Compound & Space group & Method & Volume [Å³/atom] & experiment \\
\hline
HfPdGa & P-6m2 & PBEsol & 16 & HfPdGa (P-62c): volume = 16.99 Å³/atom (293 K, diffraction) \\
PdSn2 & Fm-3m & MS0 & 22 & PdSn2 (I41/acd): volume = 21.37 Å³/atom (diffraction) \\
NiPt intermetallic & R-3m & HSE06 & 14 & - \\
chalcopyrite GeMgP2 & - & vdW-DF-cx & 23 & - \\